Calculated properties

rev-vdW-DF2 gives gamma-nickel orthosilicate a bulk modulus of 208 GPa. Measurements on it find a bulk modulus of 227 GPa (spinel, isothermal, K' fixed at 4).

r2SCAN0, Reuss's bound, as under hydrostatic pressure predicts that alpha-arsenic telluride has a bulk modulus of 12 GPa. In experiments on it, the bulk modulus is 24 GPa (powder, high-pressure X-ray diffraction).

vdW-DF2 predicts that reedmergnerite (NaSi3BO8) has a bulk modulus of 77 GPa. Experimentally, it has a bulk modulus of 68.7 GPa (triclinic feldspar, B ordered in T1o, high-pressure powder X-ray diffraction).

RPBE predicts that inverse spinel cobalt ferrite (Imma) has a bulk modulus of 158 GPa. Experiment gives CoFe2O4 (alloy, Fd-3m) a bulk modulus of 176.1 GPa (synchrotron X-ray diffraction in He or Ne).

B3LYP gives rhombohedral B4C (R-3m) a bulk modulus of 229 GPa. Experiment gives it a bulk modulus of 247 GPa.

r2SCAN+rVV10 gives Ti3GeC2 (P63/mmc) a bulk modulus of 192 GPa. Experimentally, it has a bulk modulus of 169 GPa (sound velocities).

r2SCAN0 gives BaCrO4 (Pnma) a bulk modulus of 56 GPa. Experimentally, it has a bulk modulus of 53.3 GPa (powder, synchrotron X-ray diffraction in a diamond-anvil cell with helium).

r2SCAN+D3 predicts that hcp Ho (P63/mmc) has a bulk modulus of 44 GPa. When Ho (P63/mmc) is measured, the bulk modulus is 39.7 GPa (298 K, isothermal).